Within r2SCAN, Ba$_{2}$NbO$_{2}$F$_{5}$ (space group Cc) is found to have a heat of formation of -3.75 eV/atom.
Within PBEsol, Li$_{2}$AuSn$_{2}$ (space group I4$_{1}$/amd) is found to have a room-temperature resistivity of 17.3 micro-ohm cm.
Within isotropic Eliashberg theory in PBEsol, PdPtPo$_{2}$ (space group P-3m1) is found to have an isotropic Migdal–Eliashberg critical temperature of 1.1 K.
SrCaTiO4 (space group I4mm) was studied in r2SCAN, where its splitting between the top two valence bands at the VBM equals 0.31 eV, its minimum CB to CB+1 separation ΔE$_{min}$ around the CBM equals 0.76 eV, its closest approach in energy of the top valence band to the next lower band around the VBM equals 0.19 eV, its energy separation between the CBM and the opposite-spin conduction band edge equals 0.00 eV and its splitting between the spin-up and spin-down valence band maxima equals 0.00 eV.
Tl$_{2}$TiS$_{2}$ (space group P-3m1) was studied in r2SCAN+rVV10, where its heat of formation equals -0.93 eV/atom.
ZrPH (space group P-6m2) was studied in PBE, where its atomic volume equals 12.9 Å3/atom.
Within r2SCAN, NaLi$_{3}$Ge$_{2}$ (space group Pnma) is found to have a magnetic moment per atom of 0.00 Bohr magnetons per atom.
SrLuS$_{2}$ (space group R-3m) was studied in PBEsol, where its room-temperature resistivity equals 17.9 micro-ohm cm.
NaMnSb (space group P4/nmm) (transition: Néel) was studied in r2SCAN+rVV10 fit to orders, mean field, where its Néel temperature in the mean-field approximation from a fit to the energies of magnetic configurations equals 1095 K.
PaPt$_{5}$Si (space group P4/mmm) was studied in linear response in r2SCAN, where its λ$_{ep}$ (r2SCAN) equals 0.48.
Within r2SCAN, Hf$_{2}$CdN (space group P6$_{3}$/mmc) is found to have an atomic volume of 16.8 Å3/atom.
Within r2SCAN, mixed-valence perovskite CsAuCl$_{3}$ (gap: own, wavelength: 589, thickness: 30) is found to have a birefringence value (Δn) at λ = 589 nm of 0.670.
NaSnAs (space group P6$_{3}$mc) was studied in r2SCAN+rVV10, where its calculated energy band gap equals 0.73 eV. Experiment gives it a band gap of 0.65 eV (powder, diffuse reflectance).
Within r2SCAN, BaAu$_{4}$Cd$_{2}$ (space group I4/mmm) is found to have a heat of formation of -0.49 eV/atom.
ReIrP (space group F-43m) was studied in PBEsol, where its atomic volume equals 14.4 Å3/atom.
Within r2SCAN+rVV10, demicheleite-(I) (BiSI) (space group Pnma) is found to have a ρ of 6.59 g/cc. In the lab, BiSI (Pnma) shows a density of 6.87 g/cm³ (298 K, X-ray).